Computed values

| Crystal | Space group | System | Method | Remark | Top optical phonon [cm⁻¹] | expt. |
|---|---|---|---|---|---|---|
| Mg6Bi2N | Fm-3m | - | DFT-PBEsol | without LO-TO splitting | 395 | - |
| B8 baria | - | under uniaxial strain of -2.4% in the [1-100] direction | SG4 | without LO-TO splitting | 428 | unstrained BaO (Fm-3m): highest zone-centre phonon 146 cm⁻¹ (infrared TO mode) |
| Cs2RbZn3H9 | R-3m | - | DFT (r2SCAN) | without LO-TO splitting | 1300 | - |
| LaInF6 | Fm-3m | +2% biaxial strain in the (001) plane | r2SCAN+D4 | without LO-TO splitting | 564 | - |
| CuTaO3 | R-3c | - | SevenNet-l3i5+D3(BJ) (machine-learned potential) | without LO-TO splitting | 806 | - |
| GaAl2As3 | Immm | - | DFT (r2SCAN) | without LO-TO splitting | 238 | - |
| ordered HgSe0.5Te0.5 | R3m | under biaxial strain of +1.5% in the (11-20) plane | Stillinger-Weber (force field) | without LO-TO splitting | 205 | - |
| Cd3Zn2STe4 | Cm | under biaxial strain of -3.6% in the (010) plane, other dimensions fixed | Stillinger-Weber (force field) | without LO-TO splitting | 424 | - |
| rutile-type ruthenia | - | under biaxial strain of -1.5% in the (001) plane | DFT (r2SCAN) | without LO-TO splitting | 750 | unstrained RuO2 (rutile, P42/mnm): highest zone-centre phonon 716 cm⁻¹ (single crystal, B2g, highest of Raman-active modes only, Raman scattering) |
| W10AgAu | C2/m | lattice fixed to that of Ta10AgAu | MACE-MPA-0 (machine-learned potential) | without LO-TO splitting | 112 | - |
| LiSrCuF6 | P312 | - | DFT (LDA) | without LO-TO splitting | 520 | - |
| Ca2CuO3 | Immm | -2% biaxial strain in the (100) plane | CHGNet 0.3.0 (machine-learned potential) | without LO-TO splitting | 672 | unstrained Ca2CuO3 (Immm): highest zone-centre phonon 670 cm⁻¹ (powder, FTIR transmission) |
| Sr2ZnPbS4 | P2/m | - | DFT-PBEsol | without LO-TO splitting | 285 | - |
| ScInS2 | R3m | - | DFT-PBEsol | without LO-TO splitting | 315 | - |
| BaLi4As2 | R-3m | - | hybrid DFT (HSE06) | without LO-TO splitting | 404 | - |
| Ta3W2 | R-3m | - | DFT-PBEsol | without LO-TO splitting | 188 | - |
| Ti3AsN | P63/mmc | - | PET-OMat-S (machine-learned potential) | without LO-TO splitting | 774 | - |
| Ga5PAsSb3 | R3m | +1.5% [11-20] uniaxial strain, lateral dimensions fixed | DFT (r2SCAN) | without LO-TO splitting | 342 | - |
| Zr2Ta3Ir | R-3m | - | DFT-PBEsol | without LO-TO splitting | 249 | - |
| elemental selenium | C2/m | - | BEEF-vdW | without LO-TO splitting | 373 | Se (trigonal, P3121): highest zone-centre phonon 237 cm⁻¹ (A1 Raman) |
| Ba2Rh | P6_3mc | - | PET-OMat-S (machine-learned potential) | without LO-TO splitting | 94 | - |
| Bi3SbSe6 | R3m | - | optB88-vdW | without LO-TO splitting | 185 | - |
| SrNiF6 | R-3 | lattice fixed to that of CaNiF6 | DFT-PBEsol | without LO-TO splitting | 650 | - |
| InAl3P3Sb | P3m1 | - | SevenNet-0 (machine-learned potential) | without LO-TO splitting | 409 | - |